1. Fr₃CuAg₂Bi₂ (#12): DSH calculated smallest direct gap 1.900 eV
2. Li₂HfF₆ (#162): evGW0@r²SCAN calculated smallest direct gap 12.67 eV
3. NaAgS (#67): DFT (PBEsol) calculated smallest direct gap 2.401 eV
4. Pb₃Sb₂O₈ (#12): hybrid DFT (HSE06) calculated smallest direct gap 3.343 eV
5. MgSnP₂O₈ (#12): r²SCAN-L calculated smallest direct gap 3.272 eV
6. PbTa₂O₆ (#51): BLYP calculated smallest direct gap 3.150 eV
7. hexagonal ZnIn₂S₄ (#164): MGGAC calculated smallest direct gap 0.819 eV [lab value: ZnIn2S4 (hexagonal, P63mc): band gap = 2.4 eV (powder, UV-vis diffuse reflectance)]
8. K₂Al₂IBr₅ (#1), in the unit cell of K₂In₂IBr₅: evGW0@r²SCAN calculated smallest direct gap 3.579 eV
9. In₂TeS₄ (#12): MN12-SX calculated smallest direct gap 1.992 eV
10. PbIn₂SnO₆ (#148), under 6 GPa pressure: DFT (LDA) calculated smallest direct gap 1.804 eV
11. AgGaS₂ (#166), strained +1.5% in shear between [11-20] and [1-100]: HISS calculated smallest direct gap 2.780 eV [lab value: unstrained AgGaS2 (I-42d): band gap = 2.7 eV]
12. AlBiO₃ (#12), in the unit cell of ScBiO₃: hybrid DFT (HSE06) calculated smallest direct gap 4.674 eV, hole mass (harmonic mean over directions) 1.997 m_e
13. 15R-ZnS: r²SCAN+D3(BJ) calculated smallest direct gap 2.733 eV [lab value: ZnS (β, F-43m): band gap = 3.6 eV (0 K)]
14. InAl₃Sb₃As (#156), biaxially strained by -1% in the (11-20) plane: CAM-B3LYP calculated smallest direct gap 2.831 eV, energy relative to the unstrained cell 3.054 meV/atom, mean in-plane stress, positive in tension -1.293 GPa
15. BaSbTe₂F (#12): HSE06+D3(BJ) calculated smallest direct gap 0.578 eV
16. CaTiGe₂O₇ (#5), biaxially strained by -1% in the (001) plane: hybrid DFT (HSE06) calculated smallest direct gap 5.077 eV, energy relative to the unstrained cell 1.695 meV/atom, mean in-plane stress, positive in tension -2.046 GPa